Calculated properties

- In$_2$GaNAs$_2$ (P3m1), external pressure of 3 GPa: DFT (PBE) cell volume per atom 22.3 A^3/atom
- CrNi$_6$Al (P4/mmm): DFT (PBE) cell volume per atom 11.2 A^3/atom
- Ag2InGaTe4 (Fmm2), +3.6% uniaxial strain along [010]: PET-OMAD-S (machine-learned potential) cell volume per atom 31.9 A^3/atom
- HfTaO$_4$ (P2$_1$/c): MACE-MPA-0 (machine-learned potential) cell volume per atom 12.3 A^3/atom
- ordered Sc$_{0.25}$Ga$_{0.25}$Al$_{0.5}$N (Cm), external pressure of 5 GPa: DFT (PBEsol) cell volume per atom 11.4 A^3/atom
- ordered W$_{0.25}$Mo$_{0.75}$Si$_2$ (C2/m), under biaxial strain of -1.6% in the (001) plane: r2SCAN meta-GGA cell volume per atom 13.1 A^3/atom
- In$_3$GaSbBi$_3$ (Pmm2): DFT (PBEsol) cell volume per atom 27.8 A^3/atom
- alpha-GaN, under biaxial strain of +1% in the (0001) plane: PET-MAD-S 1.6 (machine-learned potential) cell volume per atom 11.5 A^3/atom [measured: unstrained GaN (P63mc): volume = 11.52 Å³/atom (diffraction)]
- ordered Ge$_{0.25}$Si$_{0.75}$ (R3m): DFT (PBEsol) cell volume per atom 21.0 A^3/atom
- ordered Hf$_{0.5}$Ti$_{0.5}$NbN$_2$ (P2/m): DFT (PBEsol) cell volume per atom 10.5 A^3/atom
- VF$_3$ (R$\bar{3}$c): PET-OMat-S (machine-learned potential) cell volume per atom 14.1 A^3/atom [measured: volume = 12.95 Å³/atom (diffraction)]
- TiSiO$_4$ (I$\bar{4}$), under biaxial strain of -0.5% in the (110) plane: rigid-ion Morse (force field) cell volume per atom 20.0 A^3/atom